First-principles data

With SevenNet-0 (machine-learned potential), we obtain for LaBiAl2O6 [Imm2] (-3% uniaxial strain along [100]) (remark: without LO-TO splitting) a highest phonon wavenumber at q = 0 (without LO–TO splitting) of 738 cm-1. With HSE06, we obtain for MgIr3 [Imm2] (-1.5% biaxial strain in the (001) plane) a density of electronic states g(E) within roughly 0.2 eV on either side of the Fermi level of 0.340 states/eV per atom, an average vF of 7.416 10⁵ m/s, an E_strain of 11.58 meV atom⁻¹ and a direction-averaged in-plane stress σip (positive for tension) of -8.885 GPa. Calculations on AsC₂GaMo₄ [P6̄m2, #187] with LAK yield a density of electronic states g(E) within roughly 0.2 eV on either side of the Fermi level of 0.581 states/eV per atom. With r2SCAN, we obtain for tetragonal perovskite HfO₃Sr (+3% equibiaxial strain in (001)) an out-of-plane strain ε⊥ for the (001) orientation of -1.355 %. With r2SCAN, we obtain for SSe₅Sr₂ [P1, #1] a ρ_calc of 4.368 g/cc, a mean NN distance of 2.518 Å, an a-axis lattice constant of 5.351 Å, a b-axis lattice constant of 5.853 Å, a c lattice constant of 7.380 Å and a mean nearest-neighbour distance of Se of 2.326 Å. Calculations on Mo₂Nb [Cmcm, #63] (pressurized to 6 GPa) with TM yield an atomic volume of 15.9 Å³ per atom. With PBEsol+DMFT, we obtain for Cr3Si [Fm-3m] a maximum dynamically screened moment of a d shell in the paramagnetic state of 0.633 Bohr magnetons, an instantaneous d-shell moment (maximum over sites) of 2.116 Bohr magnetons and a quasiparticle mass enhancement factor m*/mb of 1.641. Calculations on wurtzite BP [P63mc] (+1.6% uniaxial strain along [0001], other dimensions held) with vdW-DF3-opt2 yield a theoretical direct band gap of 2.872 eV. As measured, BP (F-43m) has a smallest direct gap of 4.25 eV (film, photo- and electroreflectance).